Calculated properties

Q: What does DFT (r2SCAN) give for double perovskite Cs2AgInF6 [Fm-3m] (uniaxially strained by +3% along [001])?
A: The average electron effective mass is 0.45 m_0.

Task: estimate the RPBE+D3+SOC result for a 2D sheet of SnSSe (under an in-plane biaxial strain of +2%) (remark: doubtful).
Answer: conduction band minimum below the vacuum level 5.26 eV

Task: estimate the HSEsol result for PbAl2ZrO6 [P4/mmm].
Answer: calculated electronic band gap 2.82 eV

Task: estimate the PW91 result for fluorite-type cobalt disilicide [Fm-3m].
Answer: D(E) averaged from about 0.2 eV below to about 0.2 eV above EF 0.339 states/eV per atom and average vF 7.551 10⁵ m/s

Q: What does SCAN give for HfTiGe2Si2 [C2] (uniaxially strained by +0.8% along [001])?
A: The D(E) averaged from about 0.2 eV below to about 0.2 eV above EF is 0.331 states/eV per atom.

Q: What does DFT-LDA give for nickel(II) oxide [R-3m]?
A: The calculated electronic band gap is 0.60 eV.
In experiments on it, the band gap is 4.0 eV (powder, O K-edge x-ray emission and absorption).

Q: What does SevenNet-l3i5 (machine-learned potential) give for InAg7O4 [C2/m] (remark: doubtful: it relaxed to a cell whose proportions differ from the given one's by over 8%)?
A: The ΔHf is -0.14 eV atom⁻¹.

Task: estimate the SevenNet-0 (machine-learned potential) result for In3AlN4 [R3m] (-3% biaxial strain in the (10-10) plane).
Answer: mean atomic volume 14.2 Å³/atom

Q: What does DFT (PBEsol) give for RuCo3Si8 [R-3m] (at p = 8 GPa)?
A: The D(E) averaged from about 0.4 eV below to about 0.4 eV above EF is 0.331 states/eV per atom.

Q: What does PET-MAD-S 1.6 (machine-learned potential) give for MnP-type NiSi [Pnma] (+2% biaxial strain in the (001) plane, other dimensions held)?
A: The strain energy is 10.99 meV per atom and the mean in-plane normal stress in the tension-positive convention is 7.054 GPa.

Q: What does DFT (r2SCAN) give for ordered Sn0.875Si0.125 [P3m1]?
A: The bulk elastic modulus is 46 GPa.

Q: What does DFT (PBEsol) give for NbMo3N4 [P-6m2] (ordering with P-6m2 symmetry, 6% of pairs unlike) (remark: doubtful: it includes the strain energy of another functional's geometry)?
A: The ΔE relative to the P-6m2 ordered structure (12% unlike pairs) is 0.160 meV per atom.

Q: What does DFT (PBEsol) give for a 2D sheet of ordered Cd0.5Zn0.5Cl2?
A: The calculated Eg^dir is 4.135 eV.

Task: estimate the DFT (PBE) result for CuAlCr4S8 [F-43m].
Answer: mean atomic volume 17.7 Å³/atom

Q: What does DFT (r2SCAN) give for ordered Cr2S1.5Se1.5 [R3] (uniaxially strained by +0.8% along [0001]) (remark: doubtful)?
A: The average electron effective mass is 0.39 m_0.

Task: estimate the DFT (PBE) result for CsCl-type cobalt aluminide (in the CoFe lattice).
Answer: D(E) averaged from about 0.2 eV below to about 0.2 eV above EF 0.438 states/eV per atom, average vF 3.117 10⁵ m/s and largest local spin magnetic moment μ_spin 0.000 μ_B